Formula & Symmetry & measured & Method & Result \\
\hline
(310) K₃BiO₃ surface & I4̄3m & - & DFT-r2SCAN & surface energy per unit area 0.26 J/m2 \\
wurtzite-derived ZnTiN₂ & - & - & r2SCAN+rVV10 & E_f -1.11 eV per atom \\
Bi₂CrVO₈ & I4̄ & - & r2SCAN+U & volume 12.7 Å³/atom \\
Fe₃Pt & P4/mmm & Fe0.75Pt0.25 (Pm-3m): saturation moment per atom = 2.15 μB; Fe3Pt (Pm-3m): ordered moment = 2.7 μB (for Fe) & DFT-r2SCAN & site magnetic moment (max.) 3.15 Bohr magnetons; magnetisation μ0M 2.10 T; modulus of the electron spin polarization P(EF) 67 %; lowest energy among non-FM spin configurations, referenced to FM 7 meV per magnetic atom \\